DFT results

r²SCAN+rVV10 run on chalcopyrite TlCuS2 finished: formation energy = -0.3 eV per atom; vs expt.: formation enthalpy -98.61 kJ/mol, or -0.2555 eV/atom (298 K, EMF with liquid electrolyte)